First-principles data

DFT-PBEsol run on 4H-Ag, -4.5% (0001) biaxial strain, out-of-plane dimension fixed finished: computed band gap = 0.0 eV [expt.: unstrained Ag (Fm-3m): band gap = 0 eV (a metal, no gap)]
HSE06@PBE run on B₂NP (No. 156), uniaxial strain ∥ [1-100]: +2.4%, transverse dimensions constant finished: computed band gap = 1.2 eV
DFT-PBEsol run on YScGaN3 (P3m1) finished: computed band gap = 0.7 eV
GLLB-SC run on antifluorite Li2S (Fm-3m), -1.2% biaxial strain in the (111) plane finished: computed band gap = 5.9 eV